Calculated properties

Q: What does DD-r2SCANH give for Ga4B2N4AsP (Cm)?
A: The theoretical band gap is 2.10 eV.

Task: estimate the HSE06 result for Hf4AuZnN2 (P-6m2).
Answer: theoretical band gap 0.00 eV

Q: What does TPSSh give for triclinic Ag2HgZrS2TeSe (#1)?
A: The theoretical band gap is 1.04 eV.

Task: estimate the PBEsol+D3(BJ) result for orthorhombic Ag2HgGeSe2Te2 (#42) (-3% [100] uniaxial strain).
Answer: theoretical band gap 0.00 eV

Q: What does PBEsol give for rhombohedral CdAl4As4S (#160) (-0.75% equibiaxial strain in (0001))?
A: The theoretical band gap is 1.43 eV.

Task: estimate the PBE0 result for Na4Br3I (Pm-3m).
Answer: theoretical band gap 5.78 eV

Task: estimate the r2SCAN+SOC result for tetragonal Hf-Pd-In compound HfPdIn2 (#123).
Answer: theoretical band gap 0.00 eV

Task: estimate the HSE06 result for orthorhombic Pt-Ni-Cu-Al compound PtNiCuAl3 (#38).
Answer: theoretical band gap 0.00 eV

Q: What does DD-PBE0 give for monoclinic LaAuSe2 (lanthanum gold selenide) (#12) (in the LaAuS2 lattice)?
A: The theoretical band gap is 1.95 eV.

Task: estimate the HSE06 result for monoclinic tin(II) bromide (#12).
Answer: theoretical band gap 2.50 eV
Experiment gives SnBr2 (Pnma) a band gap of 3.4 eV (powder, 300 K, diffuse reflectance).

Task: estimate the AM05 result for rhombohedral Ti4ZrV3C4 (titanium zirconium vanadium carbide) (#160).
Answer: theoretical band gap 0.00 eV

Q: What does HSE06 give for cubic La-Y-Os compound LaYOs4 (#216)?
A: The theoretical band gap is 0.00 eV.

Q: What does MS1 give for orthorhombic Pb3ZnSTe3 (#38)?
A: The theoretical band gap is 0.85 eV.

Task: estimate the HSE06 result for orthorhombic Co-Pd-Ni compound CoPdNi4 (#65) (+1.5% equibiaxial strain in (001)) (remark: doubtful: it relaxed to a cell whose proportions differ from the given one's by over 8%).
Answer: theoretical band gap 0.00 eV

Task: estimate the HSE06 result for Ba3Lu4O9 (R32) (+2% biaxial strain in the (0001) plane).
Answer: theoretical band gap 4.55 eV
Measurements on unstrained Ba3Lu4O9 (R3) find a band gap of 5.64 eV (powder, diffuse reflectance).

Task: estimate the HSE06 result for cubic Mg-Cu-Pt-Al compound MgCuPtAl (#216).
Answer: theoretical band gap 0.00 eV

Q: What does HLE16 give for cubic Sr2AlAsO6 (#225)?
A: The theoretical band gap is 1.39 eV.

Q: What does GW (G₀W₀@r2SCAN) give for rhombohedral MgBe2Zn2S5 (magnesium beryllium zinc sulfide) (#160)?
A: The theoretical band gap is 4.26 eV.

Q: What does PBE0 give for rhombohedral zirconium disulfide (#166) (+1% equibiaxial strain in (0001))?
A: The theoretical band gap is 2.32 eV.
In experiments on unstrained ZrS2 (1T, P-3m1), the band gap is 1.7 eV.

Task: estimate the HSE06 result for orthorhombic Rb3KI4 (rubidium potassium iodide) (#65).
Answer: theoretical band gap 4.80 eV

Task: estimate the LDA result for hexagonal Al-Ti compound AlTi5 (#187) (under 10 GPa pressure).
Answer: theoretical band gap 0.00 eV

Q: What does DD-RSH-CAM give for orthorhombic CsCdCuSe2 (cesium cadmium copper selenide) (#67) (in the CsMgCuSe2 lattice)?
A: The theoretical band gap is 3.58 eV.

Q: What does HISS give for monoclinic HfZr2S2Se2Te2 (#8) (-1.2% equibiaxial strain in (001))?
A: The theoretical band gap is 0.00 eV.

Task: estimate the HSE06+D3 result for monoclinic Be2Br3I (#8) (in the Be2Cl3I lattice).
Answer: theoretical band gap 5.94 eV